With r2SCAN, we obtain for ordered Sn0.5Ge0.5 (Pmma) a Hill shear modulus of 33.36 GPa, an E_VRH of 82.99 GPa, a ν_VRH of 0.244, an estimated Vickers hardness (empirical correlation) of 5.038 GPa, a longitudinal sound speed in the polycrystalline material of 4.231 km/s and a S-wave velocity of the polycrystalline material of 2.463 km/s.
With PBE, we obtain for ordered Mg0.5Zn0.5O (Pmn21) a lowest zone-center optical phonon frequency (negative if imaginary) of 111.9 cm^-1, an orientationally averaged electronic relative permittivity εr,∞ of 3.729 and a n_avg (long-wavelength limit, mean over directions) of 1.931.
With HSE06@PBE, we obtain for ordered Ga0.5Al1.5O3 (R32) (R32 configuration, 50% heteroatomic pairs) a theoretical band-gap energy of 6.35 eV. Measurements on Ga0.5Al1.5O3 (alloy, R-3c) find a band gap of 7.88 eV (film, XPS energy-loss onset).
With PBE, we obtain for NiPd (R-3m) an average DOS within approximately ±0.2 eV of the Fermi level of 1.526 states/eV per atom, an average Fermi velocity of 2.999 10⁵ m/s, a DOS spin polarization near EF of -76.83 % and a max. atomic spin moment ms of 0.837 Bohr magnetons.
Calculations on Mg2SnSiO6 (R3) (+3% uniaxial strain along [0001]) with LDA (remark: doubtful) yield a hole eff. mass (directional harmonic avg.) of 2.019 m_0.
Calculations on TaWTe4 (P-6m2) with LDA+SOC yield an average DOS within approximately ±0.2 eV of the Fermi level of 0.515 states/eV per atom.
With PBEsol+D3, we obtain for Al2SeS (P-6m2) (remark: doubtful: it includes the strain energy of another functional's geometry) a heat of formation of -0.78 eV atom⁻¹.
Calculations on In3Te4 (R-3m) with PBE+D3(BJ) yield a volume of 30.2 Å³ per atom.
With r2SCAN, we obtain for Hf2Si3C5 (R3m) (remark: doubtful: it includes the strain energy of another functional's geometry) a heat of formation of 0.36 eV atom⁻¹.
With PBEsol0, we obtain for ordered W0.5Mo0.5S1.5Se0.5 (P3m1) (biaxially strained by -0.8% in the (0001) plane) a theoretical direct band gap of 2.465 eV.
With PBE, we obtain for Au2NiAg (F-43m) a heat of formation of 0.13 eV atom⁻¹.
Calculations on tetragonal ZrO2 (-0.5% uniaxial deformation along [110]) with PET-OMat-S (machine-learned potential) (remark: without LO-TO splitting) yield a highest-frequency Γ mode without LO–TO splitting of 625 cm^-1. Experiment gives unstrained ZrO2 (tetragonal, P42/nmc) a highest zone-centre phonon of 648 cm⁻¹ (powder, Raman spectroscopy).
Calculations on Sr2FeTaO6 (P4/mmm) (+4.5% [100]/[001] shear strain) with PBEsol yield a net magnetic moment μ of 0.35 μB/atom.
Calculations on Hg3S2Se (P3m1) (at 4 GPa) with LDA (remark: without LO-TO splitting) yield a highest-frequency Γ mode without LO–TO splitting of 305 cm^-1.
Calculations on AuHgSn8 (C222) (+1.6% uniaxial deformation along [100]) with PBE (remark: doubtful) yield an average DOS within approximately ±0.2 eV of the Fermi level of 0.366 states/eV per atom.
Calculations on FeNi (Pm-3m) with PBE yield a heat of formation of 0.07 eV atom⁻¹.